Computed values

| formula | space group | case | theory | WF [eV] | lab value |
|---|---|---|---|---|---|
| ordered Zr0.25Ti1.75N | Amm2 | (010) slab, 7.0 Å thick | revPBE | 2.79 | - |
| CoCu | P-6m2 | (11-20) slab, 8.6 Å thick | GGA-PBEsol | 4.58 | - |
| PdAs2 | I4/mmm | 2D sheet, 1L | LDA | 4.72 | - |
| pyrite PdSe2 | - | (010) slab, 6.4 Å thick | GGA-PBE | 5.03 | PdSe2 (puckered pentagonal layered, Pbca): work function = 4.88 eV (film, 20 layers, Kelvin probe force microscopy) |
| beta-SbO2 | C2/c | (100) slab, 8.7 Å thick | rSCAN | 5.41 | - |
| SnSb | I-4m2 | (100) slab, 6.1 Å thick | GGA-PBE | 3.88 | - |
| L12 MnPt3 | Pm-3m | (111) surface, 6.7 Å film | GGA-PBEsol | 5.39 | - |
| anti-rutile Ti2N | - | (001) slab, 4.6 Å thick | r²SCAN | 3.44 | - |
| CoNi2Si6 | I4/mmm | (100) surface, 5.7 Å film | GGA-PBE | 4.93 | - |
| Te | P3_121 | (0001) slab, 10.0 Å thick | r²SCAN | 4.65 | Te (P3121): work function = 4.7 eV (polycrystal, preferred literature value) |
| TiCrN2 | P4/mmm | (110) surface, 8.3 Å film | LDA | 3.71 | - |
| FeCoPd2 | Pmmm | (110) slab, 4.4 Å thick | GGA-PBE | 4.85 | - |